{"compound": "monoclinic C5H10N2F2", "space_group": "C2/c", "method": "r²SCAN+rVV10", "average volume per atom [A^3/atom]": 8.0, "measured": "volume = 8.59 Å³/atom (100 K, diffraction)"}
{"compound": "cubic Ru2VIn", "space_group": "Fm-3m", "method": "DFT (r2SCAN)", "average volume per atom [A^3/atom]": 14.8}